- As2OS2 in P1: PBEsol+D3(BJ) (remark: doubtful: it relaxed to a cell whose proportions differ from the given one's by over 8%) computed band gap 0.41 eV
- InZn in Pmmn, No. 59: optB86b-vdW density of states within about 0.2 eV of the Fermi level 0.360 states/eV per atom, mean Fermi velocity 11.99 10⁵ m/s
- Bi₃SbS₄Br₄ in P1, No. 1: r²SCAN+D3(BJ) lattice constant a 6.364 Å, lattice constant b 7.317 Å, lattice constant c 7.979 Å, density 5.936 g/cm³, mean distance to the nearest neighbour 2.710 Å, shortest distance from Sb to its first shell of neighbours 2.474 Å
- PbSnSSe in R-3m: HSE06 computed band gap 0.22 eV
- BaLaAgS₃ in Cmcm, No. 63, under uniaxial strain of +1.5% in the [001] direction: r2SCAN (remark: without LO-TO splitting) highest zone-center phonon 265 cm⁻¹
- InGaSTe in P1, No. 1: SCAN+rVV10 computed band gap 0.83 eV
- MnGa4 in Im-3m, +2% biaxial strain in the (111) plane, other dimensions held: HSE06 density of states within about 0.4 eV of the Fermi level 0.265 states/eV per atom, largest spin moment on one atom 3.173 μB, energy relative to the unstrained cell 7.299 meV/atom, mean in-plane stress, positive in tension 3.083 GPa; vs observed: unstrained MnGa4 (cubic PtHg4 type, Im-3m): ordered moment 0.8 μB (for Mn, 1.5 K, neutron powder diffraction)
- Ti₃MoIr₂ in Cmmm, No. 65: BLYP (remark: doubtful: it includes the strain energy of another functional's geometry) formation energy -0.77 eV per atom
- V₃Cr₇W₂ in Immm, No. 71: LDA (remark: doubtful: it includes the strain energy of another functional's geometry) energy of mixing from VW3 and VCr3 in the Fm-3m structure 23.86 meV/atom
- Pt₂Ag₂Zn in I4/mmm, No. 139: LDA lowest optical phonon at the zone centre (negative if imaginary) 70.07 cm⁻¹
- LaAlTe₂ in Pm, No. 6: SCAN0 computed smallest direct gap 1.625 eV
- LaHfTaO6 in P42nm: HSE06 computed smallest direct gap 4.926 eV